{"compound": "rutile-type F2Zn", "system": "(110)-oriented surface, 13.6 Å thick layer", "method": "PBE0@PBE", "calculated energy gap [eV]": 6.45, "experimental value": "bulk F2Zn (P42/mnm): band gap 7.0 eV"}
{"compound": "Ge6S2Se4Sn3Te3", "space_group": "Cm", "method": "HSE06", "calculated energy gap [eV]": 0.69}
{"compound": "α-quartz SiO2", "space_group": "P3121", "system": "(0001) surface, 9.1 Å film", "method": "PBE0@PBE", "calculated energy gap [eV]": 6.40, "experimental value": "bulk SiO2 (quartz, P3121): band gap 9.0 eV (approximate)"}
{"compound": "rocksalt AsIn", "space_group": "Fm-3m", "system": "(001)-oriented surface, 14.4 Å thick layer", "method": "PBE", "calculated energy gap [eV]": 0.00, "experimental value": "bulk AsIn (sphalerite, F-43m): band gap 0.36 eV (at Γ)"}
{"compound": "S3Ti", "space_group": "P21/m", "method": "HSE06", "calculated energy gap [eV]": 1.09, "experimental value": "band gap 0.9 eV (77 K, photocurrent spectroscopy)"}
{"compound": "1T-PtSe2", "system": "sheet, 1-layer-thick film", "method": "PBE+D3(BJ)", "calculated energy gap [eV]": 1.34, "experimental value": "PtSe2 (P-3m1): band gap 1.1 eV (film, 2 layers, 77 K, scanning tunnelling spectroscopy)"}
{"compound": "AlAsIn2P2", "space_group": "P3m1", "system": "(11-20)-oriented surface, 8.3 Å thick layer", "method": "PBE0@PBE", "calculated energy gap [eV]": 2.69}
{"compound": "wurtzite GaN", "system": "(10-10)-oriented surface, 11.0 Å thick layer", "method": "HSE06@PBE", "calculated energy gap [eV]": 2.85, "experimental value": "bulk GaN (P63mc): band gap 3.36 eV (bulk)"}
{"compound": "hexagonal close-packed Ru", "system": "(10-10)-oriented surface, 7.0 Å thick layer", "method": "PBE", "calculated energy gap [eV]": 0.00, "experimental value": "bulk Ru (P63/mmc): band gap 0 eV (a metal, no gap)"}
{"compound": "BiSb5Se3Te6", "space_group": "Cm", "method": "r²SCAN+rVV10", "calculated energy gap [eV]": 0.23}
{"compound": "As2B3Sb", "space_group": "Imm2", "method": "PBEsol", "calculated energy gap [eV]": 0.73}
{"compound": "wurtzite BN", "system": "(11-20)-oriented surface, 8.9 Å thick layer", "method": "PBE", "calculated energy gap [eV]": 3.83, "experimental value": "bulk BN (hexagonal, P63/mmc): band gap 5.9 eV"}
{"compound": "ordered Si0.75Ge0.25", "space_group": "P-4m2", "method": "HSE06@PBE", "calculated energy gap [eV]": 0.92}
{"compound": "cubic diamond (C)", "method": "PBE+D3", "calculated energy gap [eV]": 4.19, "experimental value": "band gap 5.48 eV (diamond, 298 K)"}
{"compound": "BiSbSeTe2", "system": "sheet", "method": "PBE", "calculated energy gap [eV]": 0.81}
{"compound": "ordered GeS0.5Se0.5", "space_group": "P21/m", "system": "sheet, 1-layer-thick film", "method": "HSE06@PBE", "calculated energy gap [eV]": 1.87, "experimental value": "bulk GeS0.5Se0.5 (alloy, Pnma): band gap 1.28 eV (optical absorption)"}
{"compound": "ordered WSe0.5Te1.5", "space_group": "Pm", "system": "sheet, 3-layer stack", "method": "vdW-DF-cx", "calculated energy gap [eV]": 0.00}
{"compound": "rocksalt SeSn", "system": "(001)-oriented surface, 14.9 Å thick layer", "method": "LDA", "calculated energy gap [eV]": 0.00, "experimental value": "bulk SeSn (orthorhombic, Pnma): band gap 0.9 eV"}
{"compound": "CGeSn2", "space_group": "R3m", "system": "(11-20)-oriented surface, 7.7 Å thick layer", "method": "LDA", "remark": "doubtful: the gap is so narrow that the bands may be crossed or inverted", "calculated energy gap [eV]": 0.12}
{"compound": "InGaPSb", "space_group": "R3m", "system": "(11-20) surface, 6.4 Å film", "method": "PBEsol", "calculated energy gap [eV]": 0.24}
{"compound": "GeSSn2Te2", "space_group": "P3m1", "system": "(11-20)-oriented surface, 4.2 Å thick layer", "method": "r2SCAN", "calculated energy gap [eV]": 1.19}
{"compound": "orthorhombic AgInS2", "system": "(010)-oriented surface, 8.2 Å thick layer", "method": "PBEsol", "calculated energy gap [eV]": 1.25, "experimental value": "bulk AgInS2 (Pna21): band gap 1.94 eV (powder, diffuse reflectance)"}
{"compound": "rock-salt ScS", "space_group": "Fm-3m", "method": "optB86b-vdW", "calculated energy gap [eV]": 0.00, "experimental value": "band gap 0 eV (metallic, no gap)"}
{"compound": "L12 ZrIr3", "space_group": "Pm-3m", "system": "(111) surface, 13.8 Å film", "method": "PBE", "calculated energy gap [eV]": 0.00}